Calculated properties

PBEsol predicts that a freestanding sheet of CrCl3 (chromic chloride) (-1.5% biaxial strain in its plane) has a largest spin moment on one atom of 2.826 μB, an energy relative to the unstrained cell of 3.144 meV/atom and a mean in-plane stress, positive in tension of -0.791 N/m. PBE gives MnCoF2Cl2 (space group Cmmm) a largest spin moment on one atom of 4.282 μB. PBE+U predicts that Na2CdCrF7 (space group Ima2) has a largest spin moment on one atom of 2.920 μB. PBE+U gives KTlCoO2 (space group C2/c) a largest spin moment on one atom of 2.610 μB. PBE gives KFeTe2 (space group C2/c) a largest spin moment on one atom of 2.663 μB. LDA (VWN) predicts that CrSBr (space group Pmmn) (+0.8% uniaxial strain along [001]) has a largest spin moment on one atom of 2.777 μB. As measured, unstrained CrSBr (orthorhombic FeOCl-type, Pmmn) has an ordered moment of 3.09 μB (for Cr, 1.8 K, neutron powder diffraction). HSE06 predicts that HfZrCrN3 (space group P3m1) has a largest spin moment on one atom of 2.478 μB. PBE+U predicts that Li3V3NbO8 (space group R-3m) (remark: not the ground state) has a largest spin moment on one atom of 2.015 μB. HSEsol gives Ba2FeMoO6 (barium iron molybdenum oxide) (space group P4/mmm) (P4/mmm order with 33% unlike pairs) a largest spin moment on one atom of 4.164 μB. As measured, Ba2FeMoO6 (Fm-3m) has an ordered moment of 4.1 μB (for Fe, 10 K, neutron powder diffraction). PBE predicts that Ti7Cu3Al4 (space group P4mm) (-3% biaxial strain in the (001) plane, other dimensions held) (remark: doubtful) has a largest spin moment on one atom of 0.030 μB and an energy relative to the unstrained cell of 23.26 meV/atom. PBE+U predicts that Li2EuTa2O7 (space group I4/mmm) has a largest spin moment on one atom of 6.710 μB. r2SCAN gives Mn2CrSO7 (space group P21) a largest spin moment on one atom of 4.520 μB.